K2MgSiTe4 (I-4, no. 82); WC; effective mass of electrons 0.76 m_e
MgGaAlSeS2Te (P1, no. 1), (001) in-plane biaxial strain of -1.6%; DFT-r2SCAN; E_strain 1.970 meV per atom; average of the two in-plane principal stresses (tension taken as positive) -0.785 GPa
γ′-Ni4N; DFT-r2SCAN (remark: without LO-TO splitting); ω_max(Γ) 553 cm⁻¹
GeS2 (I-42d, no. 122), -1.2% axial strain in the [110] direction; DFT-r2SCAN; V/N 24 A^3/atom; vs lab value: unstrained GeS2 (I-42d): volume = 22.88 Å³/atom (diffraction)
In4GaAsSb4 (Imm2), at 3 GPa; PBE0; computed VBM–CBM gap 1.0 eV
SrTiN2 (R-3m, no. 166), with the lattice vectors of SrHfN2; evGW0@r2SCAN; computed Eg (direct) 1.414 eV; vs lab value: unstrained SrTiN2 (P4/nmm): band gap = 1.63 eV (polycrystal, optical absorption edge)
TlHF2 (R-3m, no. 166), +0.5% axial strain in the [0001] direction; DFT-HSE06; computed VBM–CBM gap 4.9 eV
Ga3AlSb3As (Pm); HISS; V/N 27 A^3/atom
GaSc2In2N5 (C2/m, no. 12); DFT (LDA); V/N 11 A^3/atom
CsCl-type H4NF, shear strain of +1.5% between the [110] and [001] directions; DFT-HSE06; computed Eg (direct) 8.579 eV; E_strain 0.053 meV per atom; τ_shear 0.195 GPa
Nb2ZrTiN4 (P3m1, no. 156); PET-OMAD-S (machine-learned potential); min. optical phonon freq. at Γ (imag. as negative) 111.3 cm⁻¹
Pb2Se3S (Fmm2, no. 42); DFT (LDA) (remark: doubtful: it includes the strain energy of another functional's geometry); E_form -0.3 eV per atom